DFT results

Calculations on MnZrO₃ [R3c] with PET-OMat-S (machine-learned potential) yield a GH of 64.56 GPa, a VRH Young's modulus of 170.7 GPa, an elastic constant C11 of 262.2 GPa, an elastic constant C12 of 132.9 GPa, an elastic constant C13 of 112.4 GPa and an elastic constant C33 of 211.4 GPa.
With optB88-vdW, we obtain for Ga₄N₂PAs [P3m1] (P3m1 order with 20% unlike pairs) an electronic DOS in a window of about ±0.4 eV centered on the Fermi energy of 0.069 states/eV per atom.
Calculations on RuCuZn₂ [Pm3̄m] with DFT-r2SCAN yield a magnetic moment per atom of 0.15 μB per atom.
With rev-vdW-DF2, we obtain for cyclodecasulfur (S) [C2/c] a CBM effective mass of 0.67 m_0.
With DFT-PBEsol, we obtain for WIr2Co [Amm2] (remark: without LO-TO splitting) a highest optical phonon frequency at Γ of 237 1/cm.
Calculations on tetragonal perovskite SrHfO₃ with DFT-PBEsol yield a V/N of 13.4 Å³ per atom.
With MACE-MPA-0+D3(BJ) (machine-learned potential), we obtain for C₁₆H₂₂O₈ [P1̄] a GH of 5.57 GPa, a VRH Young's modulus of 14.79 GPa and a Hill-averaged Poisson ratio of 0.327.
With PET-OMat-S (machine-learned potential), we obtain for Ti₂NbVSi₄ [Pmmm] (-4.5% biaxial strain in the (010) plane) a strain energy of 67.05 meV atom⁻¹ and an average in-plane stress (σxx + σyy)/2 (tensile > 0) of -18.54 GPa.
With SevenNet-l3i5 (machine-learned potential), we obtain for CaMnSb2 [P4/nmm] (+3% biaxial strain in the (001) plane, other dimensions held) a strain energy of 13.57 meV atom⁻¹ and an average in-plane stress (σxx + σyy)/2 (tensile > 0) of 2.755 GPa.
With MACE-MPA-0 (machine-learned potential), we obtain for FeCoPd₆ [P4/mmm] (at 5 GPa) a V/N of 14.3 Å³ per atom.
With DFT (LDA), we obtain for CdSn₂Se₃ [I4/mmm] an electronic DOS in a window of about ±0.2 eV centered on the Fermi energy of 0.080 states/eV per atom.
Calculations on TaHg₅ [P4/mmm] with DFT-r2SCAN (remark: doubtful: it relaxed to a cell whose proportions differ from the given one's by over 8%) yield a ΔEf of 0.27 eV/atom.
Calculations on Zr₅Al₂C₂N [R3̄m] with DFT-PBEsol yield an electronic DOS in a window of about ±0.2 eV centered on the Fermi energy of 0.322 states/eV per atom.
Calculations on LiScO₂ [R3̄m] with r2SCAN+D3(BJ) yield a ΔEf of -3.11 eV/atom.
Calculations on Ta₂V₂HfCr₇Mo₄ [I4̄2m] with SevenNet-l3i5 (machine-learned potential) yield an elastic constant C44 of 41.80 GPa, a Hill-averaged Poisson ratio of 0.408, a vL (polycrystal) of 5.354 km s⁻¹, a vt (polycrystal) of 2.107 km s⁻¹ and a Debye temperature from elastic constants of 291.7 K.
Calculations on B1 ZrC with optB88-vdW yield an electronic DOS in a window of about ±0.2 eV centered on the Fermi energy of 0.152 states/eV per atom and an average vF of 5.619 10⁵ m/s.
With DFT-PBEsol, we obtain for V₃Ni₄ [I4/mmm] a ΔEf of -0.19 eV/atom.
With HSE03, we obtain for PdSiS [Pca2₁] a calculated direct band gap of 1.128 eV.
Calculations on Ta₂AlC MAX phase with DFT-r2SCAN yield a K0 of 208 GPa. Experiment gives Ta2AlC (P63/mmc) a bulk modulus of 251 GPa (by compression in a diamond-anvil cell).
Calculations on SiO₂ [P1] with DFT-r2SCAN (remark: doubtful) yield a directionally averaged hole effective mass (harmonic mean) of 4.683 m_0.
With SevenNet-0 (machine-learned potential), we obtain for Hg2GePbP4 [I-4] a softest optical mode frequency at q = 0 (negative if unstable) of 37.11 1/cm.
Calculations on WSi [P2₁3] with HSEsol yield a calculated band-gap energy of 0.00 eV.
Calculations on M'-type YTaO₄ (+3.6% shear strain between [010] and [001]) with DD-r2SCANH yield a calculated direct band gap of 7.002 eV. When unstrained YTaO4 (C2/c) is measured, the optical gap is 5.0 eV (single crystal, absorption edge from Tauc plots of polarized transmittance).
With DFT-PBEsol, we obtain for Cd₂In₃MnS₈ [R3̄m] a calculated band-gap energy of 0.00 eV.
Calculations on 4Ha-TaSe₂ with r2SCAN+D3(BJ) yield a cell parameter a of 3.451 Å, a cell parameter along the c axis of 25.69 Å, a mass density of 8.495 g cm⁻³, an average distance from each atom to its closest neighbor of 2.593 Å, a minimum distance from Se to its nearest neighbors of 2.591 Å and a maximum first-shell bond length around selenium of 2.595 Å. In the lab, it shows a = 3.43 Å (4Ha) and a density of 8.665 g/cm³ (4Ha).
With DFT (LDA), we obtain for Mg₄PdRh [Cmmm] an electronic DOS in a window of about ±0.2 eV centered on the Fermi energy of 0.411 states/eV per atom.
Calculations on Ni₃PdSn₃ [Cm] with DFT (LDA) yield an electronic DOS in a window of about ±0.2 eV centered on the Fermi energy of 0.599 states/eV per atom.
With DFT-PBEsol, we obtain for CrNi₂Al [Pm3̄m] (remark: not the ground state) an electronic DOS in a window of about ±0.4 eV centered on the Fermi energy of 0.924 states/eV per atom, a spin polarization near the Fermi level of 12.78 %, a maximum local spin moment of 2.248 μB and a relative energy vs. Fm3̄m ordering of 30.41 meV atom⁻¹.
With MS-PBEl, we obtain for Cs₂RbAsF₆ [Fm3̄m] a V/N of 22.6 Å³ per atom.
With HISS, we obtain for LaNiO₆Cl [P312] (remark: not the ground state) a K0 of 159 GPa.
With MACE-MPA-0 (machine-learned potential), we obtain for Y₆RuO₁₂ [R3̄] (remark: without LO-TO splitting) a highest optical phonon frequency at Γ of 634 1/cm.
With r2SCAN+D3(BJ), we obtain for C₆H₁₆Al₂Cl₄N₂ [P1̄] (at 1 GPa) a maximum first-shell bond length around chlorine of 2.111 Å and a relative change in volume ΔV/V0 of -6.829 %.